First-principles data

| formula | space group | method | remark | calculated band gap [eV] | lab value |
|---|---|---|---|---|---|
| RbNd2CuSeS3 | Cmcm | HSE06 | 4f levels left out | 1.56 | - |
| Hf4ZnIn2 | Cmmm | r²SCAN | - | 0.00 | - |
| Sr2TiTaO6 | P4/mmm | HSE06 | - | 0.00 | - |
| GdAu2(SO4)4 | C2/m | HSE06 | - | 1.98 | - |
| NbMoO4 | Cmmm | HSE06 | - | 0.90 | - |
| Mg14TiZn | P-6m2 | r²SCAN | - | 0.00 | - |
| Ca3EuV4O12 | Pm | r2SCAN+U | - | 0.00 | - |
| NbIrSe4 | Pmn21 | HSE06 | - | 0.53 | - |
| K3Ce2NpSe6 | C2/m | r2SCAN+rVV10 | - | 0.85 | - |
| Rb2MnFeH6 | P-3m1 | r²SCAN | - | 1.41 | - |
| Yb2Ti2O7 | Fd-3m | HSE06 | - | 4.15 | - |
| Fe3PtSb8 | P2/m | HSE06 | - | 0.00 | - |
| YGeS3 | P21/c | HSE06 | - | 2.80 | - |
| Hg3PaTe2Cl6 | P21/c | r2SCAN+rVV10 | - | 0.81 | - |
| Li4Ag3SrF12 | Im-3 | HSE06 | - | 3.15 | - |
| Rb3AmF8 | I4/mmm | HSE06 | - | 2.45 | - |
| BaZnSn | P63/mmc | r²SCAN | - | 0.00 | - |
| MgSiP2 | Pna21 | HSE06 | - | 2.54 | MgSiP2 (chalcopyrite, I-42d): band gap 2.34 eV (UV-vis-NIR transmittance) |
| C16H16Cl2O2Sn | Cc | HSE06 | - | 5.20 | - |
| Y8Te4Se3S | R-3m | HSE06 | - | 0.00 | - |
| La8AuSn2 | C2/m | r²SCAN | - | 0.00 | - |
| C11H18F3NO3 | P21/m | HSE06 | - | 5.54 | - |
| MgMn2Si4O12 | C2 | HSE06 | - | 2.99 | - |
| ordered CdSe0.25S0.75 | R3m | GW (G0W0 from r2SCAN) | - | 1.98 | - |